Simulation summary

r2SCAN+D3(BJ)-ATM gives the MgHf4N5 (100) surface (I4/m, tetragonal) (10.6 Å thick film) an average DOS within approximately ±0.2 eV of the Fermi level of 0.331 states/eV per atom.
HSE06 predicts that a neutral P-on-As antisite in InGaPAs (P-4m2) (32-atom cell, from the pure elements) has a formation energy of -0.03 eV.
MACE-MPA-0 (machine-learned potential) predicts that the (100) surface of Ca4FeO5 (I4/m) (7.3 Å film) has a surface energy γ of 0.92 J/m2.
SevenNet-0 (machine-learned potential) gives a neutral Si-on-Rh antisite in La2RhSi3 (P6/mmm) (24-atom cell, from the pure elements) a formation energy of 1.37 eV.
r2SCAN+D3(BJ) gives Hg3In2GaTe3I3 (P31m, trigonal) a volume per atom of 35.7 Å³/atom.
HSE06+D3(BJ) predicts that InGaSSe (C2/m) has a calculated largest gap near EF of 1.816 eV and a calculated E_LUMO − E_HOMO of 1.816 eV.
r2SCAN+D3(BJ) gives Ca3VN3 (Cmcm, orthorhombic) a volume per atom of 15.6 Å³/atom. Experiment gives Ca3VN3 (Cmcm) a volume of 16.02 Å³/atom (diffraction).
optB88-vdW predicts that the La3IrPt (110) surface (C2/m, monoclinic) (8.2 Å thick film) (remark: doubtful: it includes the strain energy of another functional's geometry) has a surface energy γ of 1.26 J/m2.
GW (G0W0 from r2SCAN) predicts that epsilon-indium sulfide has a calculated largest gap near EF of 1.415 eV and a calculated E_LUMO − E_HOMO of 1.415 eV. Measurements on In2S3 (beta, tetragonal, I41/amd) find a band gap of 2.0 eV (single crystal, optical absorption).
HSE06 predicts that the ZrCr2Al4 (101) surface (I4/mmm, tetragonal) (11.8 Å thick film) (remark: doubtful: it includes the strain energy of another functional's geometry) has a surface energy γ of 1.79 J/m2.
LDA gives SrMgZn2 (R-3m, rhombohedral) (remark: without LO-TO splitting) an ω_max(Γ) of 311 cm-1.
HSE12 predicts that the Ti3ZnAl (010) surface (Cmcm, orthorhombic) (10.3 Å thick film) (remark: doubtful: it includes the strain energy of another functional's geometry) has a surface energy γ of 2.72 J/m2.